Calculated properties

1. orthorhombic In-Pd-Sn compound In5PdSn2 (space group Pmm2): DFT (LDA) (remark: without LO-TO splitting) ω_max(Γ) 151 cm⁻¹
2. pyrite-type RuS2 (space group Pa-3), at 9 GPa: rev-vdW-DF2 (remark: without LO-TO splitting) ω_max(Γ) 453 cm⁻¹
3. rhombohedral Ru4Ge3C (space group R3): PET-OMat-S (machine-learned potential) (remark: without LO-TO splitting) ω_max(Γ) 566 cm⁻¹
4. orthorhombic ZrO2 (zirconium oxide) (space group Pca21), +2% biaxial strain parallel to (100), zero out-of-plane strain: DFT-PBEsol (remark: without LO-TO splitting) ω_max(Γ) 679 cm⁻¹ [measured: unstrained ZrO2 (monoclinic, P21/c): highest zone-centre phonon 753 cm⁻¹ (powder, Raman spectroscopy)]
5. GeSb2Te4, 2D sheet: DFT-PBEsol (remark: without LO-TO splitting) ω_max(Γ) 194 cm⁻¹
6. tetragonal Li2SrGeS4 (space group I-42m), -0.8% (001) biaxial strain: DFT (LDA) (remark: without LO-TO splitting) ω_max(Γ) 416 cm⁻¹
7. hexagonal HfMoN2 (hafnium molybdenum nitride) (space group P-6m2): DFT-r2SCAN (remark: without LO-TO splitting) ω_max(Γ) 604 cm⁻¹
8. tetragonal PbTiO3 (space group P4mm): PET-OMat-S+D3(BJ) (machine-learned potential) (remark: without LO-TO splitting) ω_max(Γ) 667 cm⁻¹ [measured: highest zone-centre phonon 794 cm⁻¹ (tetragonal, single crystal, A1(LO3) mode, Raman)]
9. trigonal VSiC2 (space group P3m1): DFT-PBE (remark: without LO-TO splitting) ω_max(Γ) 787 cm⁻¹
10. orthorhombic ordered Mg0.75Zn0.25O (space group Pmm2), +1.5% biaxial strain parallel to (010), zero out-of-plane strain: DFT-PBEsol (remark: without LO-TO splitting) ω_max(Γ) 529 cm⁻¹
11. trigonal AlLuO3 (aluminum lutetium oxide) (space group P3m1): SevenNet-0 (machine-learned potential) (remark: without LO-TO splitting) ω_max(Γ) 779 cm⁻¹
12. tetragonal YSc4InN6 (yttrium scandium indium nitride) (space group P4mm): PET-OMat-S (machine-learned potential) (remark: without LO-TO splitting) ω_max(Γ) 627 cm⁻¹